Compound  Symmetry  experimental value  Method  Remark  Result
CoCr2O4 spinel  -  band gap = 2.5 eV (single crystal, 10 K, optical conductivity onset from reflectivity)  GW (G0W0@r2SCAN)  -  theoretical min. direct gap 2.74 eV; theoretical Eg^SOC 2.68 eV; magnitude of the valence-band-edge exchange splitting 1.26 eV; CBM splitting between the two spin channels 0.33 eV; quasi-particle pole strength at the valence band top 0.66; quasiparticle renormalization factor Z at the CBM 0.70
tetragonal CeMg2H7  P4_12_12, #92  -  HSE06  -  theoretical min. direct gap 3.08 eV
monoclinic K2AgAuS2  C2/m, #12  -  HSE06  -  theoretical min. direct gap 3.46 eV; theoretical Eg^SOC 2.97 eV; theoretical direct gap Eg,dir with spin-orbit coupling included 3.38 eV
monoclinic NiSb(PO4)2  P2_1/m, #11  -  HSE06  -  theoretical min. direct gap 1.10 eV
K2CuF8  C2/m  -  HSE06  -  theoretical min. direct gap 2.31 eV
trigonal BiGaV2O8  P-3m1, #164  -  HSE06  -  theoretical min. direct gap 4.14 eV; theoretical Eg^SOC 3.32 eV; theoretical direct gap Eg,dir with spin-orbit coupling included 3.48 eV
Na3Ca2AuO6  C2/m  -  HSE06  -  theoretical min. direct gap 3.33 eV; theoretical Eg^SOC 3.32 eV; theoretical direct gap Eg,dir with spin-orbit coupling included 3.36 eV
triclinic C16H11N3  P-1, #2  -  HSE06  -  theoretical min. direct gap 3.90 eV; theoretical Eg^SOC 3.88 eV
LuMn2O5  Pbam  -  HSE06  -  theoretical min. direct gap 3.08 eV
monoclinic MnNpCl5  C2/c, #15  -  HSE06  -  theoretical min. direct gap 3.63 eV
monoclinic C5H2Br2S3  P2_1/c, #14  -  HSE06  -  theoretical min. direct gap 3.81 eV; theoretical Eg^SOC 3.75 eV
trigonal KCoSbF6  P3, #143  -  HSE06  -  theoretical min. direct gap 4.90 eV; theoretical Eg^SOC 4.80 eV
BiTeO4  C2  -  GW (G0W0@r2SCAN)  -  theoretical min. direct gap 4.27 eV; quasi-particle pole strength at the valence band top 0.77; quasiparticle renormalization factor Z at the CBM 0.81; theoretical Eg^SOC 3.98 eV; theoretical direct gap Eg,dir with spin-orbit coupling included 4.14 eV
Cs3KAu6S5  P31m  -  r2SCAN+rVV10  -  theoretical min. direct gap 2.47 eV; theoretical Eg^SOC 2.34 eV
monoclinic C6H5ClN6  Pc, #7  -  HSE06  -  theoretical min. direct gap 4.38 eV; theoretical Eg^SOC 4.10 eV
DyVO4  I41/amd  band gap = 3.65 eV (powder, diffuse reflectance)  GW (G0W0@r2SCAN)  4f levels left out  theoretical min. direct gap 5.21 eV; quasi-particle pole strength at the valence band top 0.75; quasiparticle renormalization factor Z at the CBM 0.76
monoclinic KCuCrF6  P2_1/c, #14  -  HSE06  -  theoretical min. direct gap 4.11 eV
monoclinic LiHgAsCl6  C2, #5  -  HSE06  -  theoretical min. direct gap 3.45 eV; theoretical Eg^SOC 3.31 eV; theoretical direct gap Eg,dir with spin-orbit coupling included 3.42 eV
orthorhombic BaCaHgBi2  Cmc2_1, #36  -  HSE06  -  theoretical min. direct gap 0.12 eV; theoretical Eg^SOC 0.00 eV
monoclinic Ac(CN2)Cl  P2_1/m, #11  -  HSE06  -  theoretical min. direct gap 5.41 eV; theoretical Eg^SOC 5.04 eV; theoretical direct gap Eg,dir with spin-orbit coupling included 5.42 eV
triclinic SrZnF6  P-1, #2  -  HSE06  -  theoretical min. direct gap 2.34 eV
cubic Ca3BiI3  Pm-3m, #221  -  HSE06  -  theoretical min. direct gap 1.99 eV; theoretical Eg^SOC 1.47 eV; theoretical direct gap Eg,dir with spin-orbit coupling included 1.47 eV
cubic Rb2PbCl6  Fm-3m, #225  -  r2SCAN+rVV10  -  theoretical min. direct gap 1.46 eV; theoretical Eg^SOC 1.46 eV
orthorhombic Rb2Mn3Se4  Ibam, #72  -  HSE06  -  theoretical min. direct gap 3.34 eV
rhombohedral Ba3Tm4O9  R32, #155  -  HSE06  4f levels left out  theoretical min. direct gap 4.79 eV
BaLaAuO3  Cmcm  -  HSE06  -  theoretical min. direct gap 3.64 eV; theoretical Eg^SOC 3.38 eV; theoretical direct gap Eg,dir with spin-orbit coupling included 3.50 eV
monoclinic (NH4)2S2O8  P2_1/c, #14  -  HSE06  -  theoretical min. direct gap 6.32 eV; theoretical Eg^SOC 6.30 eV
tetragonal EuGdV2O8  I-4m2, #119  -  HSE06  -  theoretical min. direct gap 3.46 eV
triclinic RbAgAuCl6  P1, #1  -  HSE06  -  theoretical min. direct gap 1.66 eV; theoretical Eg^SOC 1.54 eV
orthorhombic CaZrSe3  Pnma, #62  -  HSE06  -  theoretical min. direct gap 0.86 eV; theoretical Eg^SOC 0.82 eV
monoclinic PbFe2Cl8  C2/m, #12  -  r2SCAN+U+rVV10  -  theoretical min. direct gap 2.53 eV; theoretical Eg^SOC 2.48 eV
monoclinic Tl3MoF7  Cm, #8  -  r2SCAN+U  -  theoretical min. direct gap 2.92 eV; theoretical Eg^SOC 2.55 eV